trigonal CdSnTeO6 in P312; HSE; calculated band-gap energy: 3.32 eV
Li2Hg3PbBi4 in P4/mmm; r²SCAN; hyperbolic bandwidth: 0.00 eV; CIELAB chroma: 2; L*: 92; redness (a*): -1; colour coordinate b*: 2; plasma energy (minimum over polarisation directions): 5.46 eV
orthorhombic SrLu2O(BO3)2 in Pnma; r²SCAN; ε_∞: 3.04; wavenumber of the lowest optical phonon at the Γ point: 27 1/cm; ω_max(Γ) with LO–TO splitting: 1488 1/cm
hexagonal ThGeH in P-6m2; GGA-PBE; V/N: 19.5 Å³ per atom
TaNBr in Pmmn; r2SCAN+rVV10; formation energy from the elements: -1.18 eV per atom
InPS4 in Cmcm; optB86b-vdW; formation energy from the elements: -0.36 eV per atom
Bi2PoTe2 in R-3m; r2SCAN+D4; D_calc: 8.10 g/cm³; energy above the convex hull of competing phases: 24 meV/atom
hexagonal La5Pb3P in P6_3/mcm; a learned potential, which relaxed it where DFT didn't; volume V from ML-potential-only geometry optimization: 31.54 Å³ per atom; formation energy ΔE_f predicted by a machine-learned interatomic potential (MLIP) for its own relaxed structure: -1.003 eV per atom; ML-predicted energy above hull at the ML-relaxed geometry: -12 meV/atom
orthorhombic RbVTeO6 in Ima2; r2SCAN+rVV10 (remark: without LO-TO splitting); maximum zone-center phonon frequency (no LO-TO splitting): 1007 1/cm
trigonal Ir3ZnIn2 in P-3m1; GGA-PBEsol; V/N: 15.5 Å³ per atom
CeNiGa in P-62m; r²SCAN; formation energy from the elements: -0.60 eV per atom
monoclinic AlI3 in P2_1/c; r2SCAN+rVV10; V/N: 41.0 Å³ per atom; vs experiment: volume = 41.17 Å³/atom (diffraction)
tetragonal Cs2AgAuCl6 in I4/mmm; r²SCAN; effective mass of electrons: 0.39 m₀
orthorhombic Cs2GeO3 in Cmcm; r2SCAN+rVV10; ε_s: 7.6
rhombohedral LiGaGe2O6 in R3; a calculation of effective masses (r2SCAN on HSE06's structure, without spin-orbit coupling); average hole effective mass: 3.09 m₀; DOS effective mass of electrons m_de: 0.32 m₀; electron effective mass in the lightest direction: 0.32 m₀; electron effective mass in the heaviest direction: 0.33 m₀; CB to CB+1 separation ΔE at the CBM k-point: 3.68 eV; m*_DOS,h: 10.19 m₀
rhombohedral BaSn2O3 in R-3m; an optimally tuned hybrid (PBE-based, with a spin-orbit correction); calculated E_g^dir − E_g (optimally tuned hybrid): 0.00 eV